Crystal & Symmetry & System & Method & Remark & Volume per atom [A^3/atom] & experimental value \\
\hline
InGaAl4N6 & P3m1 & - & DFT (PBEsol) & - & 11.4 & - \\
rhombohedral GeSi13 & R3m, rhombohedral & -2% uniaxial strain along [1-100] & GFN1-xTB (tight binding) & - & 21.9 & - \\
TlGaPAs & Pmm2 & -1% uniaxial strain along [001] & PET-MAD-S 1.6 (machine-learned potential) & - & 25.1 & - \\
ZrTaNb4N6 & C2/m & -1% biaxial strain in the (100) plane & DFT (PBEsol) & - & 10.6 & - \\
wurtzite gallium(III) arsenide & - & - & WC & - & 23.0 & GaAs (F-43m): volume = 22.59 Å³/atom (diffraction) \\
cubic AsAuLi2 & Fm-3m, cubic & - & PBE+D4 & - & 14.6 & - \\
tetragonal InLiO & P4_222, tetragonal & at 4 GPa & DFT (PBE) & - & 16.1 & - \\
trigonal CNbTa & P3m1, trigonal & - & r2SCAN meta-GGA & - & 14.0 & - \\
Sr4MnO6 & R-3c & - & PBE+U & - & 14.9 & - \\
trigonal palladium ditelluride & P-3m1, trigonal & - & WC & - & 23.9 & volume = 23.90 Å³/atom (113 K, diffraction) \\
monoclinic B2CoFe & P2_1/m, monoclinic & - & SevenNet-l3i5 (machine-learned potential) & - & 7.9 & - \\
rhombohedral C5NbTa2W2 & R-3m, rhombohedral & at 7.5 GPa & DFT (PBE) & - & 10.7 & - \\
rhombohedral Ca3O5Zn2 & R-3m, rhombohedral & - & MACE-MPA-0 (machine-learned potential) & - & 12.4 & - \\
aluminium nitride & - & - & r²SCAN+D3(BJ) & - & 10.4 & volume = 10.43 Å³/atom (diffraction) \\
Fe2Co5 & I4/mmm & - & DFT-LDA & doubtful & 9.7 & - \\
tetragonal MgPb4SSe4 & I4mm, tetragonal & - & MACE-MPA-0 (machine-learned potential) & - & 28.2 & - \\